When Ta5Pt intermetallic (Cmmm, #65) is calculated with BEEF-vdW, the cell volume per atom is 17.8 Å³/atom. We ran hybrid DFT (HSE06) on LiSi2As3 (Imm2) and found that its cell volume per atom is 21.4 Å³/atom. We ran TM on Ti2MoRu intermetallic (P4/mmm, #123) and found that its formation energy per atom is -0.40 eV per atom. We ran vdW-DF-cx on Mn3Si (Fm-3m) (-2.4% uniaxial strain along [001]) and found that its calculated bandgap energy is 0.00 eV. In experiments on unstrained Mn3Si (Fm-3m), the band gap is 0 eV (a metal, no gap). When YSH (P6_3/mmc, #194) (ε_biax = +2% in the (11-20) plane) is calculated with DFT (PBEsol) (remark: without LO-TO splitting), the highest Γ-point phonon frequency is 1225 cm^-1. We ran HSEsol on MnCu8 intermetallic (I4/mmm, #139) (remark: not the ground state) and found that its net spin moment is 0.50 μ_B/atom. When Lu3As2S (P-3m1, #164) is calculated with DFT-LDA, the cell volume per atom is 20.4 Å³/atom. We ran DFT (r2SCAN) on Na2PH (I4mm, #107) and found that its formation energy per atom is -0.45 eV per atom. When the indium gallium aluminum phosphide In2GaAl2P5 (I-4m2, #119) is calculated with DFT-LDA, the cell volume per atom is 21.8 Å³/atom. When the barium nickel tin germanide BaNiSnGe2 (I4mm, #107) is calculated with MACE-MPA-0 (machine-learned potential), the formation energy per atom is -0.43 eV per atom. We ran PBEsol+SOC on LaYPd2Ga2 intermetallic (P-3m1, #164) (fixed LaScPd2Ga2 cell) and found that its density of states within about 0.2 eV of the Fermi energy is 0.681 states/eV per atom. We ran HSEsol+SOC on the vanadium tungsten carbide V2W3C5 (Amm2, #38) and found that its calculated bandgap energy is 0.00 eV. We ran hybrid DFT (HSE06) on the sodium lithium fluoride NaLi2F3 (Immm, #71) and found that its effective mass of electrons is 0.68 m0. When the yttrium vanadium germanide YV2Ge2 (I4/mmm, #139) is calculated with hybrid DFT (HSE06) (remark: without LO-TO splitting), the highest Γ-point phonon frequency is 308 cm^-1. When orthorhombic CsPbBr3 (Pnma, #62) (uniaxially strained by -1.6% along [010]) is calculated with DFT (PBEsol) (remark: without LO-TO splitting), the highest Γ-point phonon frequency is 146 cm^-1. When NbIn3 (I4/mmm) is calculated with hybrid DFT (HSE06), the density of states within about 0.2 eV of the Fermi energy is 0.108 states/eV per atom, the GH is 63.89 GPa, the isotropic Young's modulus in the Voigt–Reuss–Hill (VRH) scheme is 159.3 GPa, the elastic tensor component C11 is 181.2 GPa, the elastic tensor component C12 is 91.33 GPa and the elastic tensor component C13 is 49.73 GPa. We ran PET-OMat-S (machine-learned potential) on the gadolinium cobalt silicide GdCo2Si2 (I4/mmm, #139) and found that its frequency of the highest optical mode at Γ in the computed cell is 383.4 cm^-1. We ran DD-PBE0+SOC on the strontium tin oxide Sr6SnO8 (Fm-3m, #225) and found that its calculated Eg^dir is 5.194 eV. We ran r2SCAN+rVV10 on the niobium carbide Nb3C (Immm, #71) and found that its formation energy per atom is -0.30 eV per atom. We ran DFT (r2SCAN) on Mg4MnSe2Te3 (Imm2, #44) (remark: not the ground state) and found that its lowest Γ-point phonon frequency excluding acoustic modes (imaginary reported as negative) is 39.76 cm^-1. We ran DFT (r2SCAN) on Lu2IrNi3 intermetallic (R-3m, #166) (fixed Sc2IrNi3 cell) and found that its lowest Γ-point phonon frequency excluding acoustic modes (imaginary reported as negative) is 98.18 cm^-1. When K4BaSnSe2Te2 (Pm, #6) is calculated with PET-OMat-S+D3(BJ) (machine-learned potential), the lowest Γ-point phonon frequency excluding acoustic modes (imaginary reported as negative) is 24.99 cm^-1. We ran PET-OMAD-S (machine-learned potential) on SnPbGe2 (Pmc21) (+0.8% biaxial strain in the (001) plane) (remark: without LO-TO splitting) and found that its highest Γ-point phonon frequency is 210 cm^-1. We ran r2SCAN+rVV10 on the calcium titanium boride CaTiB4 (P6/mmm, #191) and found that its formation energy per atom is -0.67 eV per atom. We ran hybrid DFT (HSE06) on CuNiBi2In8 intermetallic (I4/mmm, #139) and found that its calculated bandgap energy is 0.00 eV. When the vanadium palladium nickel germanide VPdNi2Ge2 (P4mm, #99) is calculated with rMS-RPBEl, the density of states within about 0.2 eV of the Fermi energy is 0.855 states/eV per atom. When CoNi3Cu2 intermetallic (P3m1, #156) is calculated with hybrid DFT (HSE06), the calculated bandgap energy is 0.00 eV. We ran PET-MAD-S 1.6 (machine-learned potential) on Zn4S3Se (Pmm2) and found that its cell volume per atom is 20.3 Å³/atom. We ran r2SCAN+SOC on Hg7Sn intermetallic (Fm-3m, #225) and found that its density of states within about 0.2 eV of the Fermi energy is 0.322 states/eV per atom. We ran DFT (r2SCAN) on the magnesium manganese zinc oxide MgMn2Zn4O7 (R3m, #160) (remark: not the ground state) and found that its net spin moment is 0.71 μ_B/atom. When the scandium sulfide Sc2S (P-3m1, #164) (fixed Sc2Se cell) is calculated with DFT (r2SCAN), the (ρλ)_ab is 15.42 10⁻¹⁶ Ω m² and the c-axis resistivity–mean free path product is 14.64 10⁻¹⁶ Ω m². We ran N12 on CdZnHg2SeTe3 (Cm, #8) and found that its GH is 16.08 GPa, its isotropic Young's modulus in the Voigt–Reuss–Hill (VRH) scheme is 42.68 GPa, its frequency of the highest optical mode at Γ in the computed cell is 184.2 cm^-1, its ΔH_mix relative to CdHg3SeTe3 (R3m) and CdZn3SeTe3 (R3m) is 4.895 meV/atom, its ν_VRH is 0.328 and its isotropic aggregate VP is 3.036 km s⁻¹.